Calculated properties

Q: What does r2SCAN+rVV10 give for C20H12ClFO2S (P-1)?
A: The volume is 10.4 Å³ per atom.

Q: What does r²SCAN give for AlKAs₂O₇ (P1̄)?
A: The volume is 13.4 Å³ per atom.
When it is measured, the volume is 13.33 Å³/atom (293 K, diffraction).

Task: estimate the r²SCAN result for BiGa₂Ag₂ (I4/mmm).
Answer: volume 20.6 Å³ per atom

Task: estimate the r2SCAN+rVV10 result for PtMnSb₆ (C2/m).
Answer: volume 26.1 Å³ per atom

Q: What does r2SCAN+U give for Cu₂Ba₂P₂Te₂O₁₃ (C2/c)?
A: The volume is 14.0 Å³ per atom.
When it is measured, the volume is 13.79 Å³/atom (293 K, diffraction).

Q: What does r2SCAN+U give for Fe₄Cs₇F₁₅ (P2₁/c)?
A: The volume is 19.8 Å³ per atom.
Measurements on Fe4Cs7F15 (P21/c) find a volume of 19.86 Å³/atom (diffraction).

Q: What does r2SCAN+rVV10 give for As₄Te₃ (R3̄m)?
A: The volume is 25.7 Å³ per atom.

Task: estimate the r²SCAN result for CsHgF5 (Imma).
Answer: volume 20.7 Å³ per atom

Q: What does r2SCAN+rVV10 give for PaAuBa₂S₅ (Cmc2₁)?
A: The volume is 26.0 Å³ per atom.

Q: What does r²SCAN give for Cu₂Co₂Ca₃As₄ (P3̄m1)?
A: The volume is 19.4 Å³ per atom.

Task: estimate the r²SCAN result for CaMg2Ru (Cmcm).
Answer: volume 22.1 Å³ per atom

Q: What does r2SCAN+U give for NpNaRb₂O₄ (P2/m)?
A: The volume is 17.2 Å³ per atom.

Q: What does r2SCAN+U give for LaMnO3 (R-3c)?
A: The volume is 12.1 Å³ per atom.
Measurements on it find a volume of 11.80 Å³/atom (diffraction).

Q: What does r2SCAN+rVV10 give for AlRbCs₂As₂ (Ibam)?
A: The volume is 35.2 Å³ per atom.

Task: estimate the r2SCAN+rVV10 result for C16H12Cl3NO4 (P1).
Answer: volume 11.1 Å³ per atom

Task: estimate the r²SCAN result for Ga₇Co₂Mg₃ (C2/c).
Answer: volume 16.2 Å³ per atom

Q: What does r²SCAN give for Nb4W3Cr (P4/mmm)?
A: The volume is 16.4 Å³ per atom.

Task: estimate the r2SCAN+rVV10 result for TlRbCsSb (Imm2).
Answer: volume 42.0 Å³ per atom

Q: What does r2SCAN+rVV10 give for LiBa4Pa3S12 (Im-3m)?
A: The volume is 27.7 Å³ per atom.

Q: What does r2SCAN+rVV10 give for Bi₂HgCaBa (Cmc2₁)?
A: The volume is 34.1 Å³ per atom.

Q: What does r²SCAN give for Sr2Pt2Ag (Immm)?
A: The volume is 24.0 Å³ per atom.

Q: What does r2SCAN+U give for Pb₂MoP₃O₁₁ (P2₁/c)?
A: The volume is 13.6 Å³ per atom.
When it is measured, the volume is 13.40 Å³/atom (294 K, diffraction).

Task: estimate the r²SCAN result for Cu₄Pd₂Sr₃ (C2/m).
Answer: volume 22.4 Å³ per atom

Task: estimate the r²SCAN result for Os₂B₃ (P6₃/mmc).
Answer: volume 9.6 Å³ per atom